Compound & Space group & System & Functional & Remark & Result & measured \\
\hline
Mg₃Mn₂HgS₆ & P3m1 & - & r2SCAN+rVV10 & not the ground state & calculated energy gap 1.13 eV & - \\
YAgSeS & P3m1 & superlattice with a 1 + 1 repeat & LDA & - & calculated energy gap 1.53 eV & - \\
rock-salt BaTe & - & - & r²SCAN & - & maximum phonon frequency at Γ (simulation cell) 100.7 cm^-1 & - \\
K2Au2SeS3 & Amm2 & - & r2SCAN+D3(BJ) & doubtful: it includes the strain energy of another functional's geometry & ΔE_mix vs. P4/mbm KAuSe₂ and P4/mbm KAuS₂ 3.875 meV/atom & - \\
ordered W₀.₅Mo₀.₅Pt & P4/mmm & - & HSE06 & - & N(E) within ~0.2 eV of EF 0.588 states/eV per atom; ⟨vF⟩ 3.547 10⁵ m/s & - \\
Cs3RbO4 & C2 & - & r²SCAN & - & volume 25.2 Å3/atom & - \\
BiNbO₄ & Cmc2₁ & (001) biaxial strain, ε = -1% & GGA-PBEsol & - & volume 13.6 Å3/atom & unstrained BiNbO4 (P-1): volume 13.55 Å³/atom (diffraction) \\
NaAg₃Cl₂I₂ & C2 & - & HSE06 & - & calculated energy gap 2.98 eV & - \\
PbSi₆C₇ & I4̄m2 & - & rev-vdW-DF2 & doubtful: it includes the strain energy of another functional's geometry & enthalpy of formation 0.05 eV/atom & - \\
LiScNiPb & F-43m & - & MACE-MPA-0+D3(BJ) (machine-learned potential) & without LO-TO splitting & highest Γ-point phonon frequency 436 cm^-1 & - \\
AgMnO2 & C2/m & - & HSE06 & not the ground state & volume 12.7 Å3/atom & - \\
GaAl₄N₂P₃ & I4̄m2 & +1.6% (001) biaxial strain, out-of-plane dimension fixed & r²SCAN & - & calculated energy gap 0.34 eV & - \\
LuScIn₂N₄ & R3̄m & - & GGA-PBEsol & - & calculated energy gap 1.73 eV & - \\
Au₂In & I4/mmm & - & mBEEF & - & volume 18.8 Å3/atom & - \\
Cs₂ScLuS₄ & P3̄m1 & - & GGA-PBEsol & - & static εr 14.1 & - \\
CsCdBiBr6 & P312 & - & SOGGA & - & Hill-averaged shear modulus GH 4.08 GPa; Young's modulus (Voigt–Reuss–Hill average) 11.01 GPa; single-crystal elastic constant C11 21.95 GPa; single-crystal elastic constant C12 12.37 GPa; single-crystal elastic constant C13 9.41 GPa & - \\
CaTe & P63/mmc & - & GGA-PBEsol & without LO-TO splitting & highest Γ-point phonon frequency 251 cm^-1 & - \\
KBrF₂ & P6₃/mmc & - & r2SCAN+D3(BJ) & - & directionally averaged hole effective mass (harmonic mean) 2.173 m_e & - \\
Cd2SeTe & P-4m2 & -2.25% uniaxial strain along [001], other dimensions held & LDA & - & strain energy per atom 3.105 meV/atom; σ (uniaxial, tension positive) -1.474 GPa & - \\
BaCoCuP2 & I-4m2 & - & HSE06 & without LO-TO splitting & highest Γ-point phonon frequency 351 cm^-1 & - \\
Ga3BN2As2 & Cm & - & OFR2 & - & N(E) within ~0.2 eV of EF 0.066 states/eV per atom & - \\
Al₇P₃AsSb₃ & R3m & - & HSE06 & - & calculated minimum direct energy gap 1.152 eV & - \\
Hf₂SnSSe₅ & P3m1 & - & LDA & doubtful: the gap is so narrow that the bands may be inverted & directionally averaged hole effective mass (harmonic mean) 0.244 m_e & - \\
WMoCSi & Pmm2 & - & LDA+SOC & doubtful: it includes the strain energy of another functional's geometry & enthalpy of formation 0.01 eV/atom & - \\
MgCuP & F4̄3m & - & PBEsol+D3(BJ) & - & single-crystal elastic constant C44 49.86 GPa; Poisson's ratio (Hill) 0.293; isotropic aggregate VP 6.133 km/s; polycrystalline transverse sound velocity 3.320 km/s; Debye temperature derived from elastic moduli 443.5 K & - \\
ε-TaN & P6̄2m & - & SOGGA & - & volume 11.2 Å3/atom & volume 11.34 Å³/atom (diffraction) \\
TiAg₃ & P6₃/mmc & (0001) biaxial strain, ε = -2% & MACE-MPA-0 (machine-learned potential) & - & frequency of the lowest Γ-point optical mode (negative values denote imaginary frequencies) 74.34 cm^-1 & - \\
RhCuAl₆ & P4/mmm & - & MACE-MPA-0 (machine-learned potential) & without LO-TO splitting & highest Γ-point phonon frequency 332 cm^-1 & - \\
Cs2CoF6 & Fm-3m & - & HSE06 & doubtful: the run may have ended in a false, metastable or unconverged electronic or spin state & magnetic moment per atom 0.56 Bohr magnetons per atom & - \\
ZnMoN2 & P63/mmc & - & HSE06 & - & calculated minimum direct energy gap 2.384 eV & - \\
LaAgO₃ & Ama2 & - & revPBE0 & - & volume 15.2 Å3/atom & - \\
CaAuP & Amm2 & - & TM & - & volume 20.5 Å3/atom & CaAuP (P63/mmc): volume 20.47 Å³/atom (diffraction) \\